Calculated properties

At the r2SCAN level, a SrAg₉Ga₂(112) slab [I4₁/amd] shows a surface energy per unit area of 0.9 J/m2.
According to PBEsol, Reuss's bound at 300 K, Nd₂Zr₂O₇ [Fd3̄m] has a PBEsol-calculated K_Reuss at 300 K of 165.3 GPa. Experimentally, it has a bulk modulus of 140 GPa (powder, high-pressure X-ray diffraction).
According to r2SCAN, K3B5PO11(OH)2 [P2/c] has a ΔEf of -2.3 eV atom⁻¹.
At the HSE06 level, CuInTeS [Cc] shows a calculated minimum direct band gap of 1.08 eV and a calculated fundamental gap including spin–orbit effects of 0.96 eV.
At the HSE06 level, CaBiScSe4 [P2/m] shows a calculated band gap of 1.3 eV.
At the r2SCAN level, Ba₃Ag₄Sn₄ [Immm] (slab: large) (remark: −1.74 eV on another face) shows a ΔE_S* (r2SCAN) of -2.31 eV.
At the RPBE level, a GdTaRu₂(110) slab [Fm3̄m] (slab: large) shows a ΔE_H (RPBE) of -0.79 eV, a ΔE_ads(CO) at the RPBE level of -1.999 eV and a ΔE_H* − ΔE_CO* from RPBE of 1.21 eV.
According to LDA, Co2AlSi2 [P-3m1] has a shear elastic modulus of 112 GPa and a modulus of elasticity in tension of 284 GPa.
According to r²SCAN+rVV10, a Ca₂Pd₃Ge(101̄4) slab [R3̄m] has a surface energy per unit area of 1.3 J/m2.
At the PBEsol level, Zr₅CuBi₃ [P6₃/mcm] shows a shear elastic modulus of 67 GPa and a modulus of elasticity in tension of 169 GPa.
According to r²SCAN+rVV10, NaCuHf₂Se₅ [Cmcm] has a cell volume per atom of 23 Å³/atom. In experiments on NaCuHf2Se5 (Cmcm), the volume is 23.10 Å³/atom (diffraction).
According to BEEF-vdW, on RPBE's structures, a Ti₃ON(112̄3) slab [R3c] has a H adsorption energy (BEEF-vdW) of -0.91 eV.
At the PBEsol ΔSCF, scaled to measurement level, Ba4Zr3O10 [I4/mmm] shows an estimated lowest 4f→5d absorption energy of Ce³⁺ of 3.71 eV.
According to r2SCAN, BaMg₂Sb₂ [P3̄m1] has a bulk modulus K of 40 GPa.
According to DD-r²SCANH with spin-orbit coupling, Ag2In2GeS6 [Cc] has a calculated band gap of 2.4 eV. Experimentally, it has a band gap of 2.3 eV (monoclinic).
According to HSE06, SiTe [Pnma] has a calculated band gap of 0.3 eV. When SiTe (amorphous) is measured, the optical gap is 1.24 eV (mobility edge to mobility edge transition, pump-probe reflectivity).
At the band alignment in G0W0 (on r²SCAN's bands) level, the (001) surface of Bi3O2Se3 [I4/mmm] shows an ionization energy (G0W0) of 5.75 eV, a G0W0 electron affinity of 4.72 eV, a G0W0 driving force for photocatalytic hydrogen evolution at pH 7 of -0.69 eV, an O₂/H₂O redox energy at pH 7 relative to the G0W0 quasiparticle VBM of 0.49 eV and a min(HER margin, OER margin) at pH = 7 (G0W0, lowest-energy facet) of -0.69 eV.
At the HSE06 level, CdTiO3 [Pna21] shows a calculated band gap of 4.0 eV. Measurements on CdTiO3 (phase not stated) find a band gap of 2.8 eV.
According to HSE06, Ba2GeSb4S10 [P42/mbc] has a calculated band gap of 1.9 eV.
At the HSE06 level, KTl₄Se₂I [I4/mcm] shows a calculated band gap of 0.7 eV.
According to r2SCAN, RaSrTa4N8 [P-31m] has a cell volume per atom of 17 Å³/atom.
At the HSE06 level, Sb₂Si₃O₉ [P6₃/m] shows a calculated minimum direct band gap of 5.78 eV.
At the r²SCANh level, Ba₈CuZn₇As₈F₈ [I4̄m2] shows a cell volume per atom of 21 Å³/atom.
According to r2SCAN, the (001) surface of FeCo3Al2 [P4/mmm] has a surface energy per unit area of 2.6 J/m2.